Computed values

Crystal  Symmetry  System  Method  Remark  Result  observed
Pd7Cu2  C2/m  -  r2SCAN+SOC  -  calculated electronic band gap 0.0 eV  -
Ta5Nb2  I4/mmm  (001) slab, 11.5 Å film  PBEsol  -  E_surf 2.6 J m-2  -
BaCdAsF  P4/nmm  (100) surface, 8.8 Å film  HSE06  -  calculated lowest direct bandgap 1.622 eV  -
Ca2Pd2Bi  -  (100) film, about 8 Å thick (on the ordered crystal's own axes), with Ba for the outermost Ca  PBEsol  -  calculated electronic band gap 0.0 eV  -
In7As5Sb2  Cm  substitutional S impurity at the As site (site 1 of 5), 1 in 15  MACE-MPA-0+D3(BJ) (machine-learned potential)  -  ΔE_sub -0.4 eV  -
BaSrS2O8  P-3m1  substitutional Cl impurity at the O site (1-fold site), 1 in 24  rMS-RPBEl  -  total magnetization of the cell 1 μ_B; largest atomic spin magnetic moment 0.264 μ_B  -
LuVO4  C2/c  substitutional Na impurity at the vanadium site, 1 in 4  HSE06  -  calculated widest band gap in the vicinity of the Fermi level 2.955 eV; calculated occupied-unoccupied gap 2.955 eV; total magnetization of the cell 4 μ_B; largest atomic spin magnetic moment 0.815 μ_B  undoped LuVO4 (I41/amd): band gap = 3.76 eV (optical absorption)
Bi4V2O11  P-1  neutral O vacancy (site 4 of 6), 34-atom cell  HSE06  -  mean outward displacement of first-shell atoms from the defect site -0.306 Å; largest atomic shift in the host crystal 0.480 Å  -
In2BSb3  I-4m2  (100) surface, 6.4 Å film  HSE06  doubtful  work function φ 4.6 eV  -
SnGe3Si2N8  C2/m  neutral Ge vacancy (6-fold site), 28-atom cell, from the pure elements  AM05  doubtful: it includes the strain energy of another functional's geometry  ΔE_f 6.4 eV  -
MoFe3Ir12  P4/mmm  -  MACE-MPA-0 (machine-learned potential)  not the ground state  ΔH_f -0.1 eV per atom  -
Hf2TiNi  P4/mmm  (110) surface, 4.4 Å film  PBEsol  -  E_surf 1.7 J m-2  -